With PET-OMat-S (machine-learned potential), we obtain for tetragonal CoAg₅Al (I4mm) an atomic volume of 16.5 Å³ per atom.

Calculations on tetragonal AlSr₂NbO₆ (P4/mmm) (P4/mmm order with 33% unlike pairs) with DFT (r2SCAN) yield an atomic volume of 12.0 Å³ per atom.

Calculations on monoclinic CdSnAsSb (Cc) (+2% uniaxial strain along [001]) with DFT (PBEsol) yield an atomic volume of 31.3 Å³ per atom.

With DFT (r2SCAN), we obtain for Co3P2O8 (P-1) an atomic volume of 11.2 Å³ per atom. Measurements on Co3P2O8 (P21/c) find a volume of 11.17 Å³/atom (diffraction).

Calculations on monoclinic Fe₅CoNi (Cm) with DFT (r2SCAN) yield an atomic volume of 11.5 Å³ per atom.

Calculations on monoclinic Ti₂CN (C2/m) with CHGNet 0.3.0 (machine-learned potential) yield an atomic volume of 9.9 Å³ per atom.

With rVV10, we obtain for monoclinic Sb₂PTe₃ (Cm) an atomic volume of 31.6 Å³ per atom.

With DFT (r2SCAN), we obtain for tetragonal Ti₂CrGa₂ (P4/mbm) an atomic volume of 15.9 Å³ per atom.

Calculations on rhombohedral Pb₇STe₆ (R3̄m) (at 4 GPa) with DFT (r2SCAN) yield an atomic volume of 31.1 Å³ per atom.

Calculations on orthorhombic Cd₇Cu (Cmmm) with DFT (r2SCAN) yield an atomic volume of 20.6 Å³ per atom.

Calculations on wurtzite-kesterite Cu₂ZnSiS₄ (-3% biaxial strain in the (001) plane) with DFT (PBEsol) yield an atomic volume of 17.0 Å³ per atom. When unstrained Cu2ZnSiS4 (Pmn21) is measured, the volume is 18.26 Å³/atom (296 K, diffraction).

With DFT (r2SCAN), we obtain for cubic Sr₂ScAuS₆ (Fm3̄m) an atomic volume of 23.2 Å³ per atom.

Calculations on rhombohedral ZnSe (R3̄m) with PET-MAD-S 1.6+D3(BJ) (machine-learned potential) yield an atomic volume of 24.5 Å³ per atom. Experimentally, ZnSe (F-43m) has a volume of 22.55 Å³/atom (diffraction).

With HSE06+D3, we obtain for InSeCl7 (P1) (at 1 GPa) an atomic volume of 27.8 Å³ per atom.

Calculations on orthorhombic Mn₂IrCo₂PtAl₂ (Imma) with DFT (PBEsol) yield an atomic volume of 12.7 Å³ per atom.

Calculations on BiTe (Fm-3m) with DFT (r2SCAN) yield an atomic volume of 33.9 Å³ per atom. Measurements on it find a volume of 33.85 Å³/atom (diffraction).

With PET-OMat-S (machine-learned potential), we obtain for triclinic MgGa₂Se₃Te (P1) (P1 order with 42% unlike pairs) an atomic volume of 28.2 Å³ per atom.

Calculations on orthorhombic Nb₂TaIrO₈ (Imm2) with DFT (r2SCAN) yield an atomic volume of 11.6 Å³ per atom.

With r2SCAN-L, we obtain for monoclinic Mg₂SnO₃ (P2/m) an atomic volume of 12.2 Å³ per atom.

With rVV10, we obtain for GeHBr3 (P63) an atomic volume of 29.0 Å³ per atom.

Calculations on monoclinic SnPtO₄ (P2/m) with SevenNet-l3i5 (machine-learned potential) (remark: doubtful) yield an atomic volume of 12.0 Å³ per atom.

With DFT (r2SCAN), we obtain for tetragonal HfZr₂Ag (P4/mmm) (-1% biaxial strain in the (110) plane) an atomic volume of 21.2 Å³ per atom.

With hybrid DFT (HSE06), we obtain for rhombohedral MgAl₂O₄ (R3m) (-3.6% uniaxial strain along [11-20]) an atomic volume of 9.2 Å³ per atom. In experiments on unstrained MgAl2O4 (Fd-3m), the volume is 9.87 Å³/atom (diffraction).

Calculations on hexagonal AlNbCN (P6̄m2) with DFT (PBEsol) yield an atomic volume of 9.9 Å³ per atom.

Calculations on beta-PbO (Pbcm) (+1% uniaxial strain along [010]) with r2SCAN+rVV10 yield an atomic volume of 19.3 Å³ per atom. Experiment gives unstrained PbO (Pbcm) a volume of 19.30 Å³/atom (diffraction).

Calculations on trigonal Pt₃ZrTeSe₇ (P3m1) (at 1.5 GPa) with GFN1-xTB (tight binding) (remark: doubtful: it relaxed to a cell whose proportions differ from the given one's by over 8%) yield an atomic volume of 19.8 Å³ per atom.

Calculations on anatase-type SnO₂ with SevenNet-0 (machine-learned potential) yield an atomic volume of 14.2 Å³ per atom. Measurements on SnO2 (P42/mnm) find a volume of 11.92 Å³/atom (diffraction).

With DFT (PBEsol), we obtain for rhombohedral BaCa₃Au₆Cu₂ (R3m) an atomic volume of 20.3 Å³ per atom.

With MS-B86bl, we obtain for tetragonal Ru₅Mo₃ (P4/mmm) an atomic volume of 14.7 Å³ per atom.

With rVV10, we obtain for triclinic C₁₈H₁₂Br₄ (P1̄) (at 2 GPa) an atomic volume of 11.2 Å³ per atom.

Calculations on cubic AlRu₇ (Fm3̄m) with DFT (PBEsol) yield an atomic volume of 13.4 Å³ per atom.

Calculations on trigonal SiGeC₂ (P3m1) with DFT (r2SCAN) yield an atomic volume of 11.1 Å³ per atom.